Computed values

1. Cl2MoSb2W in P-6m2: rev-vdW-DF2 density of states N(E) averaged over approximately E_F ± 0.2 eV 0.865 states/eV per atom
2. lithium gallium telluride (LiGaTe2) in R3m: PET-OMat-S (machine-learned potential) (remark: without LO-TO splitting) maximum zone-center phonon frequency (no LO-TO splitting) 374 cm^-1; vs experimental value: LiGaTe2 (I-42d): highest zone-centre phonon = 340 cm⁻¹ (Raman and infrared spectra)
3. NiAs-type MoN in P6_3/mmc, +1.6% biaxial strain in the (11-20) plane: PBE density of states N(E) averaged over approximately E_F ± 0.2 eV 0.493 states/eV per atom, mean magnitude of the group velocity on the Fermi surface 6.694 10⁵ m/s
4. tantalum niobium vanadium oxide (TaNb2VO10) in P-4, -2.4% biaxial strain in the (001) plane: MACE-MPA-0 (machine-learned potential) V/N 14.1 Å^3/atom